HSE06@PBE predicts that ordered Mg0.25Cd0.25Zn0.5Se in #6 (using the MgCdZn2S4 cell parameters) has a calculated smallest direct gap of 2.676 eV.

PBEsol gives Sn2PO4Cl in #40 ((001) biaxial strain, ε = +0.8%) (remark: doubtful) an electron effective mass m* of 0.57 m0.

AM05 gives MnAu2 intermetallic in #139 ((001) biaxial strain, ε = -3%) an atomic volume of 15.6 Å³/atom.

PBEsol gives δ-tungsten mononitride (at p = 8 GPa) an atomic volume of 9.9 Å³/atom. Experiment gives WN (P-6m2) at ambient pressure a volume of 10.23 Å³/atom (diffraction).